DFT results

| compound | symmetry | system | functional | remark | result | experiment |
|---|---|---|---|---|---|---|
| Al12LaO19 | P63mc, no. 186 | - | r²SCAN | - | V/N 9.3 Å3/atom | - |
| WV8In7O32 | C2/m, no. 12 | - | r²SCAN | the magnetic order is undecided | magnetic moment per atom 0.06 μB/atom | - |
| rutile GeO2 | P42/mnm | - | DD-r²SCANH with spin-orbit coupling | - | theoretical energy band gap 5.08 eV | band gap 4.68 eV (rutile, 10 K, optical absorption) |
| Mg2GaSbN4 | Pc | (110) surface | r²SCAN | may be polar | γ_surf 1.55 J m-2 | - |